DFT results

[DFT-PBEsol] CdMgTe2 (P3m1), -1.6% biaxial strain in the (0001) plane: lattice parameter a = 4.502 Å, c lattice constant = 7.565 Å, density ρ = 4.901 g/cm3, mean NN distance = 2.779 Å, minimum first-shell distance around Mg = 2.766 Å, maximum distance from Mg to its first-shell neighbors = 2.792 Å
[DFT-PBE] Ti2N2O (Cmc2_1), -3% uniaxial strain along [001] (remark: doubtful): harmonic mean of the directional hole effective masses = 2.021 m0
[DFT-PBEsol] BiAlO3 (Imma): E_form = -2.20 eV atom⁻¹
[DFT-PBE] Tm2Ni21B6 (Fm-3m): mean atomic volume = 10.3 Å³ per atom; vs lab value: volume 10.36 Å³/atom (diffraction)
[DFT-PBEsol] Mg2STe (P3m1): calculated energy gap = 1.43 eV
[DFT-r2SCAN] Sn3Ge2SiN8 (Pm): minimum first-shell distance around N = 1.729 Å, maximum distance from N to its first-shell neighbors = 2.092 Å
[SevenNet-l3i5 (machine-learned potential)] ZnSnO3 (R32): wavenumber of the lowest-lying optical phonon at the Brillouin zone centre (negative if imaginary) = 80.46 cm^-1
[DFT-PBEsol] Ti3V2N5 (Immm), -1% uniaxial strain along [100]: mean atomic volume = 8.9 Å³ per atom